InGaAl2Sb2As2 (space group #8), uniaxial strain ∥ [010]: +3.6%; DFT-HSE06; V/N 27.7 Å3/atom
WC-type NbN (space group P-6m2), at 5 GPa; DFT (LDA); V/N 10.2 Å3/atom; vs lab value: NbN (P-6m2) at ambient pressure: volume 10.44 Å³/atom (diffraction)
RuNi (space group #164); DFT-PBEsol; V/N 12.1 Å3/atom
alpha-quartz silicon dioxide (space group #154), at 1.5 GPa; DFT-r2SCAN; V/N 12.2 Å3/atom; vs lab value: SiO2 (P3221) at ambient pressure: volume 12.58 Å³/atom (298 K, diffraction)
Ca2SnGeSe4 (space group P2/m), -2.25% biaxial strain in the (001) plane; DFT-PBEsol; V/N 24.5 Å3/atom
inverse spinel dimagnesium titanate (space group #74); rigid-ion Morse (force field); V/N 11.0 Å3/atom
SOCl2 (sulfurous dichloride) (space group #11), at 4 GPa; optB88-vdW (remark: doubtful: it relaxed to a cell whose proportions differ from the given one's by over 8%); V/N 18.4 Å3/atom
SrCa3Pt4Ga2 (space group #5); MACE-MPA-0 (machine-learned potential); V/N 22.3 Å3/atom
T′-phase lanthanum copper oxide, biaxially strained by -2.25% in the (100) plane; DFT-HSE06; V/N 13.9 Å3/atom; vs lab value: unstrained La2CuO4 (Cmce): volume 13.63 Å³/atom (diffraction)
AgAl7 (space group #12); AM05; V/N 16.2 Å3/atom
CoPdNi4 (space group P3m1); PET-OMat-S (machine-learned potential); V/N 11.7 Å3/atom
Mg3SnS4 (space group #123); HISS; V/N 19.5 Å3/atom
Al4GaSb4As (space group Imm2); DFT-PBEsol; V/N 27.7 Å3/atom
CaRh3Ga2 (space group #191); mBEEF; V/N 17.0 Å3/atom
half-Heusler TiIrAs, biaxially strained by +1% in the (001) plane; DFT-r2SCAN; V/N 17.3 Å3/atom
Ga2NAs (space group P3m1), +1.5% biaxial strain in the (11-20) plane; N12; V/N 16.7 Å3/atom
SrCaPtAu (space group #5); DFT-HSE06; V/N 26.3 Å3/atom
cubic indium(III) phosphide (space group #216); PET-MAD-S 1.6 (machine-learned potential); V/N 25.7 Å3/atom; vs lab value: volume 25.41 Å³/atom (diffraction)
Ca2La2Ir (space group #123); PET-OMat-S (machine-learned potential); V/N 37.3 Å3/atom
NaRb2TlCl6 (space group R-3); DFT-PBEsol; V/N 28.9 Å3/atom
AlN (aluminium nitride) (space group #136), at 3 GPa; PET-OMat-S+D3(BJ) (machine-learned potential); V/N 10.7 Å3/atom; vs lab value: AlN (P63mc) at ambient pressure: volume 10.43 Å³/atom (diffraction)
CBrN (space group #59), at 4 GPa; rVV10; V/N 17.5 Å3/atom
La2GaAl2Ge (space group #187), biaxially strained by +1% in the (0001) plane; rev-vdW-DF2; V/N 24.4 Å3/atom
V5Ir (space group #65); r²SCAN-L; V/N 13.4 Å3/atom